{"formula": "Sn4PbSe5", "sg": "I4/m", "case": "-1.2% uniaxial strain along [100]", "xc": "DFT (r2SCAN)", "strain energy [meV per atom]": 1.222, "longitudinal stress in uniaxial tension (+) or compression (−) [GPa]": -1.152}
{"formula": "Ge6Se5", "sg": "C2/m", "xc": "DFT (r2SCAN)", "average DOS within approximately ±0.4 eV of the Fermi level [states/eV per atom]": 0.343}
{"formula": "VTeS", "sg": "P2/m", "case": "no spin", "xc": "r2SCAN+D3(BJ)", "cell parameter a [angstrom]": 5.779, "unit-cell parameter b [angstrom]": 3.339, "c-axis length [angstrom]": 6.549, "mass per unit volume [g/cm3]": 5.584, "mean NN distance [angstrom]": 2.450}
{"formula": "BeHgSiSe4", "sg": "I-4", "xc": "DFT (r2SCAN)", "volume [A^3/atom]": 23.7}
{"formula": "ordered Hg0.6Zn0.4S", "sg": "I-4m2", "case": "+1% uniaxial strain along [001]", "xc": "DFT (r2SCAN)", "calculated minimum direct band gap [eV]": 0.598}
{"formula": "strontium orthostannate (Sr2SnO4)", "sg": "P4_2/ncm", "case": "+2.4% biaxial strain in the (001) plane", "xc": "rigid-ion Morse (force field)", "volume [A^3/atom]": 15.5}
{"formula": "MgCd5S4Te2", "sg": "P3m1", "xc": "DFT (r2SCAN)", "bulk modulus [GPa]": 52}
{"formula": "bismuth niobate (BiNbO4)", "sg": "Cmcm", "lab value": "BiNbO4 (phase not stated): density 7.297 g/cm³ (from XRD lattice parameters)", "xc": "DFT (r2SCAN)", "mass per unit volume [g/cm3]": 5.777, "mean NN distance [angstrom]": 1.925, "cell parameter a [angstrom]": 6.240, "unit-cell parameter b [angstrom]": 9.134, "c-axis length [angstrom]": 7.380, "average Nb-site bond length (4 nearest neighbors) [angstrom]": 1.856}
{"formula": "C2H6Mg", "sg": "P2_1/c", "xc": "evGW0@r2SCAN", "calculated bandgap energy [eV]": 4.88}
{"formula": "Mg2V2O7", "sg": "P-1", "lab value": "volume 12.13 Å³/atom (diffraction)", "xc": "SevenNet-0+D3(BJ) (machine-learned potential)", "volume [A^3/atom]": 12.2}
{"formula": "LiNbO3-type ZnTiO3", "sg": "R3c", "case": "+3.6% uniaxial strain along [0001]", "xc": "PET-OMAD-S (machine-learned potential)", "strain energy [meV per atom]": 7.499, "longitudinal stress in uniaxial tension (+) or compression (−) [GPa]": 6.464}
{"formula": "ZrZn2Sb", "sg": "I-4m2", "xc": "DFT (PBEsol)", "bulk modulus [GPa]": 105}
{"formula": "Mg6Te5Se", "sg": "C2/m", "case": "-3.6% uniaxial strain along [010]", "xc": "WC", "strain energy [meV per atom]": 8.933, "longitudinal stress in uniaxial tension (+) or compression (−) [GPa]": -3.229}
{"formula": "Cr2RhPt", "sg": "Cmmm", "case": "on the lattice of V2RhPt", "xc": "TPSS", "average DOS within approximately ±0.2 eV of the Fermi level [states/eV per atom]": 1.114, "mean Fermi speed [10⁵ m/s]": 3.410, "degree of spin polarisation around EF [%]": 23.80, "largest local spin magnetic moment μ_spin [Bohr magnetons]": 0.814}
{"formula": "K4Na2SbBi", "sg": "P-6m2", "case": "-2.4% uniaxial strain along [1-100]", "xc": "hybrid DFT (HSE06)", "volume [A^3/atom]": 38.3}
{"formula": "cubic calcium metasilicate perovskite", "sg": "Pm-3m", "case": "at 9 GPa", "xc": "DD-r2SCANH", "calculated minimum direct band gap [eV]": 9.039}
{"formula": "Mo3Cr2", "sg": "P4/mmm", "xc": "DFT (r2SCAN)", "cell parameter a [angstrom]": 3.036, "c-axis length [angstrom]": 15.17, "mass per unit volume [g/cm3]": 9.309, "mean NN distance [angstrom]": 2.620, "d_min(Mo–first shell) [angstrom]": 2.611, "maximum first-shell Mo–neighbour separation r_max [angstrom]": 3.247}
{"formula": "MgInB4", "sg": "P6/mmm", "xc": "DFT (PBEsol)", "formation energy from the elements [eV per atom]": 0.20}
{"formula": "MnPt9Au2", "sg": "P4/mmm", "xc": "DFT (r2SCAN)", "calculated bandgap energy [eV]": 0.00}
{"formula": "ordered Ga1.75Al0.25NP", "sg": "P3m1", "xc": "PET-OMat-S (machine-learned potential)", "volume [A^3/atom]": 16.1}
{"formula": "CoPtCu5", "sg": "R3m", "xc": "EAM (force field)", "volume [A^3/atom]": 12.0}
{"formula": "C4H5N3Se5", "sg": "P-1", "xc": "r2SCAN+D3(BJ)", "volume [A^3/atom]": 15.8}
{"formula": "SrHOF", "sg": "P6_3mc", "xc": "ωB97X", "calculated bandgap energy [eV]": 11.24}
{"formula": "RbMnC3N3", "sg": "Fm-3m", "xc": "DFT-LDA", "net magnetization [μ_B/atom]": 0.12}